Computed values

[Tersoff (force field)] ordered Si0.5Ge0.5 (space group Pmma, #51), -2.4% uniaxial strain along [001] (remark: without LO-TO splitting): ω_max(Γ) = 519 cm^-1 [experiment: Si0.5Ge0.5 (diamond-type random alloy, Fd-3m): highest zone-centre phonon 490 cm⁻¹ (film, 300 K, Raman scattering)]
[rVV10] zirconium sulfide ZrS3 (space group P21/m, #11) (remark: without LO-TO splitting): ω_max(Γ) = 499 cm^-1 [experiment: highest zone-centre phonon 530 cm⁻¹ (ZrSe3 type, Ag mode, S-S pair stretch, Raman)]
[PBE] AlInPSb (space group R3m, #160), -1% uniaxial strain along [11-20] (remark: without LO-TO splitting): ω_max(Γ) = 398 cm^-1
[PBE] Mg2Cd2S3Se (space group Cmmm) (remark: without LO-TO splitting): ω_max(Γ) = 284 cm^-1
[r2SCAN] intermetallic MgHfAgTl (space group F-43m, #216) (remark: without LO-TO splitting): ω_max(Γ) = 206 cm^-1
[r2SCAN] ScMgSe2I (space group I-4m2, #119), at 3 GPa (remark: without LO-TO splitting): ω_max(Γ) = 318 cm^-1
[PBE] La2O3 (space group P6/mmm), started as P-62m (remark: without LO-TO splitting): ω_max(Γ) = 554 cm^-1 [experiment: La2O3 (P-3m1): highest zone-centre phonon 408 cm⁻¹ (single crystal, Raman spectroscopy)]
[LDA] B2 AlSc, -1.2% biaxial strain in the (001) plane (remark: doubtful: differences from other cells or methods may come from unequal k-meshes, smearings or other settings; without LO-TO splitting): ω_max(Γ) = 299 cm^-1
[PBE] c-Si (remark: without LO-TO splitting): ω_max(Γ) = 500 cm^-1 [experiment: highest zone-centre phonon 521 cm⁻¹ (diamond, Raman scattering)]
[SevenNet-0 (machine-learned potential)] neodymium manganese oxide Nd2MnO4 (space group I4/mmm, #139) (remark: doubtful: it relaxed to a cell whose proportions differ from the given one's by over 8%; without LO-TO splitting): ω_max(Γ) = 459 cm^-1
[PW91] IrSn2 (space group Fm-3m) (remark: without LO-TO splitting): ω_max(Γ) = 146 cm^-1
[PET-OMat-S (machine-learned potential)] vanadium iridium silicide VIrSi (space group F-43m, #216) (remark: without LO-TO splitting): ω_max(Γ) = 310 cm^-1
[r2SCAN] cubic perovskite AlYO3 (remark: without LO-TO splitting): ω_max(Γ) = 790 cm^-1
[PBEsol] magnesium aluminum boride MgAl3B8 (space group Pmmm, #47), +2.4% biaxial strain in the (001) plane (remark: without LO-TO splitting): ω_max(Γ) = 950 cm^-1
[LDA] ordered Mg0.5Zn0.5O (space group P-4m2, #115), +1% biaxial strain in the (001) plane, other dimensions held (remark: without LO-TO splitting): ω_max(Γ) = 542 cm^-1
[SevenNet-l3i5 (machine-learned potential)] NbSe2F (space group P212121, #19) (remark: without LO-TO splitting): ω_max(Γ) = 617 cm^-1
[LDA] ordered Ta0.5Nb0.5Bi (space group Imm2, #44) (remark: without LO-TO splitting): ω_max(Γ) = 217 cm^-1
[PET-OMAD-S (machine-learned potential)] HfSiC2 (space group R3m, #160) (remark: without LO-TO splitting): ω_max(Γ) = 771 cm^-1
[SevenNet-l3i5 (machine-learned potential)] ordered W0.5Mo0.5O3 (space group Cmm2, #35) (remark: without LO-TO splitting): ω_max(Γ) = 965 cm^-1
[MACE-MPA-0 (machine-learned potential)] marcasite-type FeP2 (space group Pnnm) (remark: without LO-TO splitting): ω_max(Γ) = 414 cm^-1
[PBE] beta-cristobalite SiO2 (space group I-42d, #122), +1.5% biaxial strain in the (001) plane, other dimensions held (remark: without LO-TO splitting): ω_max(Γ) = 1113 cm^-1 [experiment: unstrained SiO2 (P42/mnm): highest zone-centre phonon 966.2 cm⁻¹ (Raman)]
[rigid-ion Morse (force field)] SnGeSi2O8 (space group Pm, #6) (remark: without LO-TO splitting): ω_max(Γ) = 969 cm^-1
[PBE] nickel silicide Ni3Si (space group Pm-3m, #221) (remark: without LO-TO splitting): ω_max(Γ) = 348 cm^-1
[PBE] ordered Zn0.5Hg0.5Br2, 2D slab (remark: without LO-TO splitting): ω_max(Γ) = 148 cm^-1
[PET-OMat-S (machine-learned potential)] ordered Hf0.5Ti0.5S2 (space group P21/m, #11) (remark: without LO-TO splitting): ω_max(Γ) = 347 cm^-1
[LAK] α-Sn (space group Fd-3m) (remark: without LO-TO splitting): ω_max(Γ) = 168 cm^-1 [experiment: Sn (diamond cubic (alpha-Sn), Fd-3m): highest zone-centre phonon 198 cm⁻¹ (film, 300 K, Raman spectroscopy)]
[PBEsol] L10 PdFe, at 5 GPa (remark: without LO-TO splitting): ω_max(Γ) = 264 cm^-1
[PBEsol] thorium rhodium silicide ThRh2Si2 (space group I4/mmm, #139), +1.2% biaxial strain in the (100) plane (remark: without LO-TO splitting): ω_max(Γ) = 396 cm^-1
[PBE] Hf2CN (space group P4/mmm, #123) (remark: without LO-TO splitting): ω_max(Γ) = 538 cm^-1
[PBEsol] magnesium lead oxide MgPbO3 (space group R3c, #161) (remark: without LO-TO splitting): ω_max(Γ) = 563 cm^-1
[PBEsol] cadmium zinc scandium oxide CdZnSc4O8 (space group F-43m, #216), on the lattice of CdZnIn4O8 (remark: without LO-TO splitting): ω_max(Γ) = 582 cm^-1
[BLYP] HfGeO4 (space group Cmmm, #65) (remark: without LO-TO splitting): ω_max(Γ) = 757 cm^-1